Computed values

When Pb2CoMn3V2 (space group R3m) is calculated with HSE12s (remark: doubtful), the theoretical minimum direct band gap is 1.119 eV.
We ran r²SCAN+D3(BJ) on Bi2SbGaS6 (space group R3m) (at 1.5 GPa) and found that its theoretical minimum direct band gap is 0.789 eV.
We ran HSE06+D3(BJ) on BaSbSe2F (space group P2_1/c) and found that its theoretical minimum direct band gap is 2.091 eV.
When InGeS3 (space group C2/m) is calculated with GW (G0W0 from HSE06), the theoretical minimum direct band gap is 2.429 eV.
In experiments on Kr (solid, Fm-3m), the band gap is 11.6 eV (single crystal). When krypton (Kr) (space group P6_3/mmc) is calculated with r²SCAN+rVV10, the theoretical minimum direct band gap is 7.978 eV.
We ran DFT-PBEsol on Ag2AlInSTe3 (space group P1) and found that its theoretical minimum direct band gap is 0.600 eV.
When dinitrogen oxide (N2O) (space group Pnma) (applied [001]–[100] shear of +1.12%) is calculated with DD-r²SCANH, the theoretical minimum direct band gap is 11.01 eV.
In the lab, SnO2 (Pbcn) shows a band gap of 3.74 eV (film, optical transmission). When α-PbO2-type tin(IV) oxide is calculated with TPSS, the theoretical minimum direct band gap is 1.604 eV.
We ran PBEsol+D3 on Al2Cd2Se3Te2 (space group P-3m1) and found that its theoretical minimum direct band gap is 1.059 eV.
Experimentally, unstrained Cd2BaP2 (P-3m1) has a band gap of 1.46 eV (powder, photoluminescence). When Cd2BaP2 (space group P-3m1) (+1.5% (11-20) biaxial strain) is calculated with DFT-r2SCAN, the theoretical minimum direct band gap is 1.065 eV.
We ran mTASK on C5H4N2S2 (space group P2_1/m) and found that its theoretical minimum direct band gap is 1.292 eV.
When K2Na4I5Cl (space group C2/m) (applied [010]–[001] shear of +3.6%) is calculated with MS1 (remark: doubtful: the differences between the cells may be largely numerical noise or rounding), the theoretical minimum direct band gap is 4.372 eV.
We ran DFT-HSE06 on Sc2S2Te (space group Immm) and found that its theoretical minimum direct band gap is 2.127 eV.
We ran DFT-HSE06 on Sr3Sb2O8 (space group R-3m) and found that its theoretical minimum direct band gap is 4.514 eV.
When Cu2K4AsSb (space group Amm2) is calculated with rev-vdW-DF2, the theoretical minimum direct band gap is 1.151 eV.
When MgCd5S6 (space group C222) is calculated with DFT-HSE06, the theoretical minimum direct band gap is 2.465 eV and the hole effective mass m_h* harmonically averaged over directions is 0.432 m_e.
We ran DFT-HSE06 on Ga2Al2P3As (space group P3m1) and found that its theoretical minimum direct band gap is 2.251 eV.
We ran SCAN on InHgTeI (space group P3m1) (-0.8% (0001) biaxial strain) and found that its theoretical minimum direct band gap is 1.158 eV.
Measurements on C18H10Cl2O2S2 (P-1) at ambient pressure find an optical gap of 2.08 eV (295 K, optical spectroscopy). When C18H10Cl2O2S2 (space group P-1) (at 2 GPa) is calculated with r²SCAN50, the theoretical minimum direct band gap is 4.256 eV.
In experiments on unstrained CuInS2 (chalcopyrite, I-42d), the band gap is 1.55 eV. When CuAu-ordered CuInS2 (space group P-4m2) (+1.6% biaxial strain in the (001) plane, other dimensions held) is calculated with DFT-HSE06, the theoretical minimum direct band gap is 1.139 eV, the median photon energy hν for optical transitions is 6.301 eV, the E(ε) − E(0) is 4.113 meV atom⁻¹ and the direction-averaged in-plane stress σ_ip (positive for tension) is 2.172 GPa.
We ran TPSS on CaK2H4 (space group I4/mmm) and found that its theoretical minimum direct band gap is 3.798 eV.
We ran DFT-r2SCAN on Sn5Ge3O8 (space group P4mm) (-0.75% (001) biaxial strain) and found that its theoretical minimum direct band gap is 0.977 eV.
When Sn2GeSeTe2 (space group P3m1) (-3% biaxial (0001) strain at constant perpendicular cell length) is calculated with DFT-HSE06 (remark: doubtful: the gap is so narrow that the bands may be crossed or inverted), the theoretical minimum direct band gap is 0.419 eV.
When Rh2ScLuTe2 (space group P-4m2) is calculated with SCAN0, the theoretical minimum direct band gap is 1.294 eV.
When Si5GeN8 (space group Cc) is calculated with HSE06@PBE, the theoretical minimum direct band gap is 5.823 eV.
As measured, unstrained ZnCdSe2 (alloy, F-43m) has a band gap of 2.1 eV (experimental value quoted from Adachi's 2009 compilation). When ZnCdSe2 (space group P3m1) (-2.4% (0001) biaxial strain) is calculated with DFT-HSE06, the theoretical minimum direct band gap is 1.410 eV.
When Pb2Zn2STe3 (space group R3m) is calculated with HLE17, the theoretical minimum direct band gap is 1.345 eV.
When NaKCsP (space group P-3m1) is calculated with r²SCAN0, the theoretical minimum direct band gap is 1.891 eV.
When MoTe2 (P63/mmc) is measured, the smallest direct gap is 1.06 eV (roughly, as the A exciton's energy, at an unstated temperature, by spectroscopic ellipsometry, on exfoliated multilayer flakes). We ran LAK on 2H-MoTe2 (space group P63/mmc) (+4.5% shear strain between [11-20] and [0001]) and found that its theoretical minimum direct band gap is 1.136 eV.
We ran PBE0 on FeRuTiGe (space group F-43m) and found that its theoretical minimum direct band gap is 2.147 eV and its median photon energy hν for optical transitions is 4.772 eV.
We ran HSE06@PBE on Bi4Pb4Se5Te5 (space group Pm) (+2.4% biaxial (001) strain at constant perpendicular cell length) and found that its theoretical minimum direct band gap is 1.073 eV.
Experimentally, Ta2O5 (Amm2) has a band gap of 4.0 eV (powder, diffuse reflectance). When Ta2O5 (space group C2/m) is calculated with DFT-HSE06, the theoretical minimum direct band gap is 4.891 eV and the hole effective mass m_h* harmonically averaged over directions is 1.246 m_e.